DFT results

At the r²SCAN level, Mo2NiB2H [P4/mbm] shows a mean atomic volume of 8.9 Å^3/atom.
At the r²SCAN level, NbSn13 [P4/m] shows a mean atomic volume of 27.6 Å^3/atom.
According to GGA-PBE, trigonal magnesium antimonide has a mean atomic volume of 26.6 Å^3/atom. Measurements on Mg3Sb2 (P-3m1) find a volume of 26.18 Å³/atom (diffraction).
According to GGA-PBE, beryllium fluoride (BeF2) [I-4m2, tetragonal] has a mean atomic volume of 19.0 Å^3/atom. Experiment gives BeF2 (P6222) a volume of 12.43 Å³/atom (diffraction).
At the r²SCAN+rVV10 level, cadmium cyanamide (CdCN2) [R3m, rhombohedral] shows a mean atomic volume of 13.0 Å^3/atom. Experiment gives CdCN2 (R-3m) a volume of 13.10 Å³/atom (diffraction).
At the r²SCAN level, Li2Mg2Hf4Os3 [I4/mmm, tetragonal] (no spin) shows a mean atomic volume of 19.1 Å^3/atom.
According to r²SCAN, TbCu4Au [F-43m, cubic] has a mean atomic volume of 14.7 Å^3/atom.
At the r²SCAN+U level, LiFe3O4 [C2/m, monoclinic] shows a mean atomic volume of 9.8 Å^3/atom.
According to r²SCAN+U, Mn7In2O10 [R3m, rhombohedral] has a mean atomic volume of 13.6 Å^3/atom.
According to GGA-PBE, FeRhSn [F-43m, cubic] has a mean atomic volume of 18.5 Å^3/atom.
At the r²SCAN level, Na2SnP4O12 [P4/n, tetragonal] shows a mean atomic volume of 12.7 Å^3/atom.
At the r²SCAN level, Mg2ZnF6 [P42/mnm, tetragonal] shows a mean atomic volume of 11.1 Å^3/atom.